Compound & Space group & System & experiment & Theory & Remark & Atomic volume [Å^3/atom] \\
\hline
bulk Janus 2H-MoSSe & - & - & - & GFN1-xTB (tight binding) & doubtful: it relaxed to a cell whose proportions differ from the given one's by over 8% & 19 \\
TiWN & No. 156 & - & - & DFT (r2SCAN) & - & 12 \\
Li2CuGe & No. 216 & - & - & rVV10 & - & 14 \\
LaAl2Sb2 & P-3m1 & - & - & DFT (r2SCAN) & - & 27 \\
Hf2ZrC3 & P-3m1 & - & - & PET-OMAD-S (machine-learned potential) & - & 12 \\
hafnium silicon selenide (HfSiSe) & No. 129 & - & volume = 18.27 Å³/atom (diffraction) & DFT (PBEsol) & - & 18 \\
3C-silicon carbide & - & uniaxial strain ∥ [110]: +1% & unstrained SiC (F-43m): volume = 10.35 Å³/atom (diffraction) & GFN1-xTB (tight binding) & - & 11 \\
ordered GeS0.5Te0.5 & No. 160 & +1.5% biaxial strain parallel to (0001) & - & DFT-LDA & - & 23 \\